DFT results

Within rVV10, Re$_{2}$STe$_{3}$ [P-1, triclinic] is found to have a compression modulus of 47 GPa.
Within PBEsol+D3(BJ), a (110) slab of InGaAlP$_{3}$ [Cmc2$_{1}$, orthorhombic] (t$_{film}$ = 7.7 Å) is found to have an E$_{vac}$ − E$_{VBM}$ of 5.51 eV.
Within r²SCAN+SOC, neutral $\mathrm{Ta_{W}}$ (site 2 of 2) in TaW$_{2}$SnS$_{8}$ [P3m1, trigonal] (36-atom simulation cell) is found to have a density of states within about 0.4 eV of the Fermi energy of 0.272 states/eV per atom.
Neutral $\mathrm{Mg_{Al}}$ in Mg$_{2}$Au$_{4}$AgAl [R-3m, rhombohedral] (32-atom supercell, elemental reference states) was studied in optB88-vdW (remark: doubtful: it includes the strain energy of another functional's geometry), where its formation energy equals -0.25 eV.
Within HSE06 hybrid DFT, Ru$_{3}$Co$_{4}$Ag [P1, triclinic] is found to have a calculated energy gap of 0.00 eV.
Within OFR2, a (101) slab of TiNb$_{2}$Ru$_{3}$ [P4/mmm, tetragonal] (t$_{film}$ = 11.6 Å) (remark: doubtful: it includes the strain energy of another functional's geometry) is found to have a surface formation energy of 2.60 J m-2.
Within OFR2, a neutral Cu-on-Pt antisite in Pt2Cu5Ge [Pbam] (32-atom cell, from the pure elements) (remark: doubtful: it includes the strain energy of another functional's geometry) is found to have a formation energy of 0.91 eV.
Within r²SCAN+rVV10, Nb$_{2}$Mo$_{16}$C$_{9}$ [C2/m, monoclinic] (dopants close together) is found to have a density of states within about 0.4 eV of the Fermi energy of 0.571 states/eV per atom and an E$_{int}$ of the pair (< 0 for attraction) of 0.066 eV.
Within r2SCAN meta-GGA, a slab cut parallel to the (10-10) plane of Hf$_{6}$Sn$_{2}$Ge (slab thickness of about 13 Å, surface indexed in the ordered cell) is found to have an electron work function of 4.03 eV.
Within MACE-MPA-0+D3(BJ) (machine-learned potential), a neutral O vacancy (3-fold site) in TiCu3O4 [P2/m] (32-atom cell, from the pure elements) is found to have a formation energy of 3.87 eV.
$\mathrm{Nb_{Sc}}$ in ScIrCoGa [F-43m, cubic] (substituted fraction x = 1/8) was studied in PET-OMat-S (machine-learned potential), where its substitution energy equals 0.54 eV.
ThOI$_{2}$ [R3m, rhombohedral] was studied in MACE-MPA-0+D3(BJ) (machine-learned potential) (remark: without LO-TO splitting), where its highest-frequency Γ mode without LO–TO splitting equals 325 cm-1.
Within r²SCAN+SOC, $\mathrm{Se_{N}}$ in NbCrN [P4/nmm, tetragonal] (substituted fraction x = 1/8) is found to have a density of states within about 0.4 eV of the Fermi energy of 0.412 states/eV per atom.
Co$_{2}$Pt$_{2}$Ni$_{5}$ [C2/m, monoclinic] was studied in HSE06 hybrid DFT (remark: doubtful: it relaxed to a cell whose proportions differ from the given one's by over 8%), where its net magnetization equals 1.09 μB/atom.
Nb$_{3}$CrAl$_{2}$C$_{2}$ [P3m1, trigonal] was studied in PET-OMat-S (machine-learned potential) (remark: without LO-TO splitting), where its highest-frequency Γ mode without LO–TO splitting equals 646 cm-1.
Within DFT (PBEsol), neutral $\mathrm{V_{Ca}}$ (13-fold site) in Ca$_{5}$In$_{2}$ [C2/c, monoclinic] (supercell size: 28 atoms, chemical potential limit: In-rich) is found to have a formation energy of 1.27 eV.
Within DFT (PBEsol), BaSrZnAl [R3m, rhombohedral] is found to have a cell volume per atom of 36.4 Å³ per atom.
Within r2SCAN meta-GGA, a (100) slab of Mn$_{2}$Ge [I4/mmm, tetragonal] (t$_{film}$ = 8.8 Å) is found to have an electron work function of 4.12 eV.
Within HSE06 hybrid DFT, a (10-10) slab of ScCuIn [P-62m, hexagonal] (t$_{film}$ = 6.3 Å) (remark: doubtful: it includes the strain energy of another functional's geometry) is found to have a surface formation energy of 1.53 J m-2.
A slab cut parallel to the (10-11) plane of Mn$_{3}$Sn$_{2}$ (around 9 Å in thickness) was studied in r2SCAN meta-GGA (remark: not the ground state; doubtful: the result may owe much to the strain of another method's geometry), where its density of states within about 0.2 eV of the Fermi energy equals 0.805 states/eV per atom, its DOS spin polarization near E$_{F}$ equals -20.45 % and its largest atomic spin magnetic moment equals 3.111 μB.
Within r2SCAN meta-GGA, a (001) slab of TiTaMo$_{2}$ [Cmcm, orthorhombic] (t$_{film}$ = 4.5 Å) is found to have a surface formation energy of 2.62 J m-2.
Within r²SCAN+rVV10, the (11-20) surface of LiCrSe2 [R-3m] (14.6 Å film) is found to have an E$_{vac}$ − E$_{CBM}$ of 4.78 eV.
Neutral $\mathrm{V_{Te}}$ (site 3 of 3) in In$_{3}$GaTe$_{4}$ [Pmmm, orthorhombic] (32-atom supercell, elemental reference states) was studied in DFT (PBEsol), where its formation energy equals 1.50 eV.
Within WC, $\mathrm{As_{Al}}$ in AlB$_{2}$ [P6/mmm, hexagonal] (substituted fraction x = 1/18) is found to have a density of states within about 0.4 eV of the Fermi energy of 0.115 states/eV per atom.
Neutral $\mathrm{N_{i}}$ in TaFePt$_{14}$ [P4/mmm, tetragonal] (32-atom simulation cell) was studied in r2SCAN meta-GGA, where its maximum displacement of a host atom from its unrelaxed position equals 0.174 Å.
$\mathrm{Na_{Sr}}$ in BaSrBiAt [R3m, rhombohedral] (substituted fraction x = 1/7) was studied in r2SCAN meta-GGA, where its M$_{tot}$ per cell equals 1 μB and its largest atomic spin magnetic moment equals 0.145 μB.
Neutral $\mathrm{V_{S}}$ (next to 1 Nb and 2 Sn) in SnHfNb$_{2}$S$_{8}$ [P2/m, monoclinic] (24-atom supercell, elemental reference states) was studied in rVV10, where its formation energy equals 0.93 eV.
Within PET-MAD-S 1.6+D3(BJ) (machine-learned potential), Rb$_{2}$TeCl$_{6}$ [I4/m, tetragonal] is found to have a formation energy from the elements of -1.57 eV per atom. Measurements on Rb2TeCl6 (Fm-3m) find a formation enthalpy of -1231 kJ/mol, or -1.418 eV/atom (powder, 298 K, solution calorimetry in hydrochloric acid).
A neutral Li vacancy in LiVF6 [C2/m] (32-atom cell) was studied in r²SCAN+D3(BJ)-ATM (remark: doubtful), where its M$_{tot}$ per cell equals 0.993 μB.
Fe$_{3}$Al [Fm-3m, cubic] was studied in SCAN+rVV10, where its density of states within about 0.4 eV of the Fermi energy equals 0.802 states/eV per atom, its DOS spin polarization near E$_{F}$ equals -55.30 % and its largest atomic spin magnetic moment equals 2.578 μB. In the lab, it shows an ordered moment of 1.46 μB (D03, for Fe, 298 K, A site, neutron diffraction).
A (010) slab of HgZnS$_{2}$ [Pmc2$_{1}$, orthorhombic] (t$_{film}$ = 20.7 Å) was studied in r²SCAN+D3(BJ)-ATM, where its E$_{vac}$ − E$_{VBM}$ equals 5.90 eV.
Ba$_{3}$Mg$_{4}$Zn$_{2}$Sb$_{6}$ [P31m, trigonal] was studied in r2SCAN meta-GGA, where its cell volume per atom equals 31.4 Å³ per atom.